First-principles data

## AlB4N5 [I-4, #82], +1.5% equibiaxial strain in (001)
r2SCAN meta-GGA results
remark: without LO-TO splitting
highest zone-center phonon frequency: 1027 cm⁻¹

## MgZrN2 [R-3m], -3% biaxial strain in the (0001) plane
r2SCAN meta-GGA results
remark: without LO-TO splitting
highest zone-center phonon frequency: 677 cm⁻¹

## Pb2HgO2I2 [C2/m, #12]
r2SCAN+rVV10 results
remark: without LO-TO splitting
highest zone-center phonon frequency: 505 cm⁻¹

## Al5PBi2Sb2 [R3m, #160]
r2SCAN meta-GGA results
remark: without LO-TO splitting
highest zone-center phonon frequency: 418 cm⁻¹

## W4MoC4 [I4/m, #87], at the lattice parameters of Ta4MoC4
PET-MAD-S 1.6 (machine-learned potential) results
remark: without LO-TO splitting
highest zone-center phonon frequency: 650 cm⁻¹

## polar orthorhombic ZrO2, -1% equibiaxial strain in (010)
r2SCAN meta-GGA results
remark: without LO-TO splitting
highest zone-center phonon frequency: 727 cm⁻¹
observed: unstrained ZrO2 (monoclinic, P21/c): highest zone-centre phonon 753 cm⁻¹ (powder, Raman spectroscopy)

## ZnSnBi2 [I-42d], -1.5% uniaxial strain along [001]
PET-OMat-S (machine-learned potential) results
remark: without LO-TO splitting
highest zone-center phonon frequency: 158 cm⁻¹

## WTi3C4 [Amm2, #38]
DFT (PBEsol) results
remark: without LO-TO splitting
highest zone-center phonon frequency: 764 cm⁻¹